With r2SCAN meta-GGA, we obtain for Pb3HgSe4 (space group #1) a mean electron mass of 0.28 electron masses. With PET-OMat-S (machine-learned potential), we obtain for Ti5Ru3 (space group #229) a bulk modulus of 170 GPa. Calculations on VFeCoRh (space group #47) with PBEsol+SOC yield a density of states within about 0.2 eV of the Fermi level of 0.876 states/eV per atom, a largest spin moment on one atom of 1.567 μB and a largest orbital moment on one atom, in size of 0.054 μB. With DFT (PBEsol), we obtain for YSi3 (space group Pm-3m) a density of states within about 0.4 eV of the Fermi level of 0.424 states/eV per atom, a shear modulus (Hill average) of 54.87 GPa, a Young's modulus (Hill average) of 137.6 GPa, a Poisson's ratio (Hill average) of 0.254, a longitudinal speed of sound in a polycrystal of 6.292 km/s and a transverse speed of sound in a polycrystal of 3.615 km/s. With DFT (PBEsol), we obtain for RhCo3 (space group #44) a volume of 11.3 Å³ per atom. Calculations on hexagonal WO3 (space group #191) (+1% isotropic strain within the (11-20) plane) with r2SCAN meta-GGA yield an energy relative to the unstrained cell of 4.419 meV/atom and a mean in-plane stress, positive in tension of 4.982 GPa. Calculations on Y2PdAg (space group #225) (in the unit cell of Sc2PdAg) with DFT (PBEsol) yield a bulk modulus of 170 GPa. With r2SCAN meta-GGA, we obtain for ZrSi2 (space group #180) a volume of 16.6 Å³ per atom. Measurements on ZrSi2 (Cmcm) find a volume of 16.71 Å³/atom (diffraction). With DFT (PBEsol), we obtain for MgCd4S3Te2 (space group R3m) (-3% uniaxial strain along [0001]) an energy relative to the unstrained cell of 4.880 meV/atom and a uniaxial stress, positive in tension of -1.714 GPa. With vdW-DF3-opt1, we obtain for C (space group R-3m) (+0.5% uniaxial strain along [0001]) an energy relative to the unstrained cell of -0.052 meV/atom and a uniaxial stress, positive in tension of 0.218 GPa. With r2SCAN+rVV10, we obtain for C2H2N6O4 (space group #14) (under 2 GPa pressure) (remark: doubtful) a mean electron mass of 5.92 electron masses. Calculations on KBaSb (space group #216) with DFT (PBEsol) yield an energy of formation of -0.76 eV per atom. Calculations on Pd3Ag2 (space group #123) (+2% isotropic strain within the (001) plane) with EAM (force field) yield a volume of 15.7 Å³ per atom. Calculations on CaRuPb2O6 (space group #148) (R-3 site ordering, fraction of unlike pairs = 50%) with HSE06 hybrid DFT yield a net moment of 0.20 μB per atom. With HSE06 hybrid DFT, we obtain for LiCd2AlSe4 (space group #82) a calculated band gap of 2.64 eV. With r2SCAN meta-GGA, we obtain for Y6Cu4AgAu (space group #139) a volume of 21.6 Å³ per atom.